DFT results

PdGa6 (space group P4/mmm, No. 123) was studied in r2SCAN meta-GGA, where its cell volume per atom equals 17.8 Å³ per atom. Ag2B2SSe3 (space group C2, No. 5) (ordering with C2 symmetry, 33% of pairs unlike) was studied in HSE06 hybrid DFT, where its cell volume per atom equals 18.2 Å³ per atom. CaNiSi2 (space group P63/mmc, No. 194) (uniaxially strained by -1% along [0001]) was studied in r2SCAN meta-GGA, where its cell volume per atom equals 17.1 Å³ per atom. Ba2TiSnO6 (space group Fm-3m) was studied in rigid-ion Morse (force field), where its cell volume per atom equals 13.4 Å³ per atom. Al5PSb4 (space group I-4) (at 3 GPa) was studied in HSE06 hybrid DFT, where its cell volume per atom equals 26.1 Å³ per atom. YTiTa2O8 (space group I-4, No. 82) was studied in HSE06 hybrid DFT, where its cell volume per atom equals 11.3 Å³ per atom. CsCl-type strontium sulfide (4.5 GPa) was studied in r2SCAN meta-GGA, where its cell volume per atom equals 22.7 Å³ per atom. In the lab, SrS (Fm-3m) at ambient pressure shows a volume of 27.26 Å³/atom (diffraction). TiNiAgAl (space group F-43m, No. 216) was studied in r2SCAN meta-GGA, where its cell volume per atom equals 14.3 Å³ per atom. C4H6N2S3 (space group P21/c, No. 14) was studied in HSE06+D3, where its cell volume per atom equals 12.7 Å³ per atom. In the lab, C4H6N2S3 (P21/c) shows a volume of 12.83 Å³/atom (295 K, diffraction). Within HSE06 hybrid DFT, TaW5Re (space group Fmm2, No. 42) is found to have a cell volume per atom of 15.9 Å³ per atom. Within r2SCAN meta-GGA, TiMnCo2 (space group P4/mmm, No. 123) (remark: doubtful) is found to have a cell volume per atom of 12.5 Å³ per atom. C14H12O8S4 (space group P-1, No. 2) (+1% (001) biaxial strain) was studied in PET-OMat-S+D3(BJ) (machine-learned potential), where its cell volume per atom equals 11.4 Å³ per atom. When unstrained C14H12O8S4 (P-1) is measured, the volume is 11.43 Å³/atom (100 K, diffraction). Within SCAN, AlB2-type MnB2 (space group P6/mmm) (remark: not the ground state) is found to have a cell volume per atom of 7.8 Å³ per atom. In experiments on it, the volume is 7.93 Å³/atom (diffraction). TlMgSbBr6 (space group P312, No. 149) was studied in DFT (PBEsol), where its cell volume per atom equals 33.9 Å³ per atom. Cr3NbZr2N6 (space group P3m1, No. 156) was studied in PET-OMat-S (machine-learned potential), where its cell volume per atom equals 10.3 Å³ per atom. C2H6Br5SeTa (space group Cmc21, No. 36) was studied in HSE06+D3(BJ), where its cell volume per atom equals 19.2 Å³ per atom.